compound; space group; case; measured; method; remark; result
ordered In0.2Al0.8N; Imm2; -; -; GGA-PBEsol; -; atomic volume 11.3 Å³ per atom
Cd6 S5 Se1; R3m; -; -; rev-vdW-DF2; -; direction-averaged hole mass m_h (harmonic mean) 0.322 m_0
ordered ZnS0.75Se0.25; P3m1; -; -; GGA-PBEsol; -; formation energy from the elements -0.77 eV atom⁻¹
C1 Fe1 Y2 Zn1; P4/mmm; +1.2% uniaxial strain along [110]; -; r²SCAN; without LO-TO splitting; highest optical phonon frequency at Γ 719 cm^-1
Cd1 Cu2 S1 Si1 Te3; Cm; -; -; r²SCAN; doubtful; m_e* 0.24 m_0
Si3C; P-3m1; -; -; GFN1-xTB (tight binding); without LO-TO splitting; highest optical phonon frequency at Γ 663 cm^-1
tetragonal tungsten trioxide; P4/ncc; +3% uniaxial strain along [110]; -; HSE06; -; lowest Γ-point phonon frequency excluding acoustic modes (imaginary reported as negative) -317.3 cm^-1
As1 Mg1 O3; R-3; -; -; GGA-PBEsol; -; formation energy from the elements -1.74 eV atom⁻¹
Al2 Mn1 S2 Se2; P1; -; -; DD-RSH-CAM; -; maximum atom-resolved spin moment 4.623 μ_B
As1 Ga1 Ni5; P4/mmm; -; -; BEEF-vdW; -; atomic volume 12.5 Å³ per atom
V2W2CN3; Pmm2; -; -; r²SCAN; -; "λ_e-ph 0.540; 300 K electron mean free path 6.753 nm"
F6 Sn1 Sr1; R-3; -; -; GGA-PBEsol; -; "elastic modulus C33 22.03 GPa; elastic modulus C44 13.23 GPa; VRH Poisson's ratio -0.024; v_L (polycrystal) 2.354 km/s; polycrystalline shear wave velocity 1.684 km/s; θ_D^el 198.7 K"
fluorite-type cobalt disilicide; Fm-3m; +2% biaxial strain in the (111) plane; -; r²SCAN; -; calculated energy band gap 0.00 eV
K3 Lu3 S2 Se4; C2/m; -; -; PET-MAD-S 1.6 (machine-learned potential); -; formation energy from the elements -2.02 eV atom⁻¹
Ag1 Al2 C2 Cl8 Cu1 O2; P1; +0.75% uniaxial strain along [010]; -; rVV10; -; lowest Γ-point phonon frequency excluding acoustic modes (imaginary reported as negative) 26.95 cm^-1
Ba1 Ge2 Rh1 Sn1; I4mm; -; -; GGA-PBEsol; -; atomic volume 22.4 Å³ per atom
Fe3 Li1 Na2 O6; C2/m; -; -; HSE06; doubtful: the cell and its end members may not have kept one structure; mixing energy relative to NaFeO2 and LiFeO2 in the R-3m structure 18.10 meV per atom
beta1-Cu3Al; Fm-3m; +1.5% uniaxial strain along [111]; -; HSE06; -; atomic volume 12.6 Å³ per atom
Au1 La2 Li1 O2 Te2; P-4m2; -0.75% biaxial strain in the (001) plane; -; r²SCAN; -; "lowest Γ-point phonon frequency excluding acoustic modes (imaginary reported as negative) 32.61 cm^-1; mean high-frequency relative permittivity 7.639; direction-averaged n(0) 2.764"
8H-silicon carbide; P6_3mc; -1.5% uniaxial strain along [1-100]; unstrained SiC (3-layer polytype, F-43m): highest zone-centre phonon 795 cm⁻¹ (Raman); r²SCAN; without LO-TO splitting; highest optical phonon frequency at Γ 972 cm^-1
Ge1 Ti1 Zr1; I4/mmm; -; -; GGA-PBEsol; -; B_0 124 GPa
tetragonal zircon BiVO4; I41/amd; +1.5% biaxial strain in the (001) plane; -; vdW-DF-cx; -; calculated minimum direct band gap 2.854 eV
B2 Ga1 N1 P2; P3m1; -; -; AM05; -; m_e* 0.24 m_0
ordered Mg0.5Cd0.25Zn0.25Te; Cm; +0.75% uniaxial strain along [010]; -; GGA-PBEsol; without LO-TO splitting; highest optical phonon frequency at Γ 262 cm^-1
Ag1 Au3; Pmm2; -; -; EAM (force field); -; lowest Γ-point phonon frequency excluding acoustic modes (imaginary reported as negative) 51.06 cm^-1
As1 Cs1 Rb2; Fm-3m; -; -; r²SCAN; -; atomic volume 39.2 Å³ per atom
Mn2FeSi; P4/mmm; on the lattice of Mn2FeZn; -; vdW-DF-cx; -; magnetic moment 1.19 μB/atom
beryllium oxide; I4/m; -; BeO (P63mc): band gap 10.6 eV; optB88-vdW; -; calculated energy band gap 6.48 eV
selenium; C2/m; -; Se (chain-structured selenium, P3121): highest zone-centre phonon 236 cm⁻¹ (powder, Raman spectroscopy); vdW-DF2; without LO-TO splitting; highest optical phonon frequency at Γ 269 cm^-1
InGaAl2N4; Amm2; -; -; r²SCAN; -; "Hill-averaged shear modulus G_H 98.33 GPa; VRH-averaged elastic modulus E 250.7 GPa; VRH Poisson's ratio 0.275; calculated Vickers hardness (empirical relation) 14.85 GPa; v_L (polycrystal) 7.844 km/s"
Al1 In1 Mn1; Imma; -; -; GGA-PBEsol; not the ground state; magnetic moment 0.48 μB/atom
Cs3Au2Br; Immm; -; -; LDA; -; direction-averaged hole mass m_h (harmonic mean) 0.665 m_0